Simulation summary

1. SbGaS₂Te [Imm2, orthorhombic]: PBE0 theoretical smallest direct gap 1.045 eV
2. RbNaH₂O₂ [Pm, monoclinic], -3% uniaxial strain along [001], other dimensions held: PBE theoretical smallest direct gap 2.524 eV
3. MgCdZn₂O₄ [P3m1, trigonal], -0.5% biaxial strain in the (0001) plane: HSE06@PBE theoretical smallest direct gap 1.828 eV
4. Bi₂IBr [Cm, monoclinic], +1.5% shear strain between [100] and [010]: HSE06@PBE theoretical smallest direct gap 0.829 eV; vs observed: BiBr0.5I0.5 (alloy, C2/m): band gap = 0.1 eV (77 K, laser ARPES on cleaved)
5. GaAlNP [Pmc2₁, orthorhombic], -0.75% biaxial strain in the (001) plane: HSE06@PBE theoretical smallest direct gap 1.110 eV
6. YLuTa2O8 [C2], +2.4% biaxial strain in the (001) plane: mBJ theoretical smallest direct gap 5.639 eV
7. MgZnSSe [R3m, rhombohedral], on the lattice of CdZnSSe: HSE06@PBE theoretical smallest direct gap 2.785 eV
8. Ca₃NSb [Pm3̄m, cubic], on the lattice of Ca3NBi: PBE0@PBE theoretical smallest direct gap 2.011 eV